DFT results

Calculations on CoSc<sub>2</sub>Si<sub>2</sub> (space group C2/m, #12) with r2SCAN meta-GGA yield a bulk elastic modulus of 121 GPa.

Calculations on MgLiGe (space group F-43m, #216) with r2SCAN meta-GGA yield a bulk elastic modulus of 41 GPa.

With DFT-LDA, we obtain for Cr<sub>2</sub>B<sub>3</sub> (space group Cmcm, #63) a bulk elastic modulus of 332 GPa.

Calculations on IrMg<sub>3</sub>O<sub>6</sub> (space group R-3, #148) with r2SCAN meta-GGA yield a bulk elastic modulus of 144 GPa.

With r2SCAN meta-GGA, we obtain for InCu<sub>2</sub>Er (space group Fm-3m, #225) a bulk elastic modulus of 100 GPa.

Calculations on Fe3Ir5 (space group Cmmm) with r2SCAN meta-GGA yield a bulk elastic modulus of 276 GPa.

With r2SCAN meta-GGA, we obtain for hollandite-type Ir<sub>4</sub>KO<sub>8</sub> (space group I4/m, #87) a bulk elastic modulus of 150 GPa.

With r2SCAN meta-GGA, we obtain for Ta<sub>3</sub>ZrB<sub>4</sub> (space group Pmm2, #25) a bulk elastic modulus of 262 GPa.

Calculations on SnHfSc (space group P6<sub>3</sub>/mmc, #194) with r2SCAN meta-GGA yield a bulk elastic modulus of 95 GPa.

With r2SCAN meta-GGA, we obtain for HgNbZrC (space group P-3m1, #164) a bulk elastic modulus of 141 GPa.

Calculations on MnMg<sub>4</sub>Se<sub>5</sub> (space group I-4, #82) with r²SCAN+rVV10 yield a bulk elastic modulus of 52 GPa.

Calculations on sillimanite (Al<sub>2</sub>SiO<sub>5</sub>) with r²SCAN+rVV10 yield a bulk elastic modulus of 176 GPa. As measured, it has a bulk modulus of 171 GPa (single crystal, single-crystal X-ray diffraction to 5.29 GPa).

Calculations on B33 NiZr (space group Cmcm, #63) with r2SCAN meta-GGA yield a bulk elastic modulus of 147 GPa.

With r2SCAN meta-GGA, we obtain for GaZr<sub>4</sub>C<sub>2</sub> (space group P6<sub>3</sub>/mmc, #194) a bulk elastic modulus of 132 GPa.

Calculations on Fe<sub>5</sub>Er<sub>3</sub>O<sub>12</sub> (space group Ia-3d, #230) with r2SCAN meta-GGA yield a bulk elastic modulus of 172 GPa.

With r²SCAN+U, we obtain for MnSrSeO<sub>6</sub> (space group P312, #149) a bulk elastic modulus of 118 GPa.

Calculations on namansilite (MnNaSi<sub>2</sub>O<sub>6</sub>) with r²SCAN+U yield a bulk elastic modulus of 129 GPa.

With DFT (PBEsol), we obtain for ZnCa<sub>3</sub> (space group Cmcm, #63) a bulk elastic modulus of 23 GPa.

With r2SCAN meta-GGA, we obtain for HgMgTe<sub>2</sub> (space group I-42d, #122) a bulk elastic modulus of 38 GPa.

With r²SCAN+rVV10, we obtain for K3GdI6 (space group P21/c) a bulk elastic modulus of 13 GPa.

With r²SCAN+U, we obtain for MnBaP<sub>2</sub>O<sub>7</sub> (space group P2<sub>1</sub>/c, #14) a bulk elastic modulus of 61 GPa.

With r²SCAN+rVV10, we obtain for Ga<sub>4</sub>GeSb<sub>2</sub>Te (space group I-42m, #121) a bulk elastic modulus of 55 GPa.

Calculations on La4SbTe7 (space group P-4m2) with DFT (PBEsol) yield a bulk elastic modulus of 60 GPa.

Calculations on Sc<sub>5</sub>As<sub>4</sub>Te (space group P6<sub>3</sub>/mmc, #194) with DFT (PBEsol) yield a bulk elastic modulus of 88 GPa.

With r2SCAN meta-GGA, we obtain for Ti<sub>10</sub>Ge<sub>3</sub>As<sub>3</sub> (space group P-62m, #189) a bulk elastic modulus of 138 GPa.

With r2SCAN meta-GGA, we obtain for Lu11Ge10 (space group I4/mmm) a bulk elastic modulus of 85 GPa.

Calculations on TlAlF4 (space group C2/c) with r2SCAN meta-GGA yield a bulk elastic modulus of 51 GPa.

Calculations on AuLa (space group Pnma, #62) with r2SCAN meta-GGA yield a bulk elastic modulus of 72 GPa.

Calculations on Mn5Cr4O12 (space group P-1) with r²SCAN+U yield a bulk elastic modulus of 177 GPa.

Calculations on HfHoB<sub>4</sub> (space group P6/mmm, #191) with r2SCAN meta-GGA yield a bulk elastic modulus of 212 GPa.

Calculations on Al<sub>4</sub>Co<sub>2</sub>Mn (space group P4/mmm, #123) with r2SCAN meta-GGA yield a bulk elastic modulus of 127 GPa.

With r²SCAN+U, we obtain for Fe<sub>2</sub>O<sub>9</sub>S<sub>2</sub> (space group C2/m, #12) a bulk elastic modulus of 57 GPa.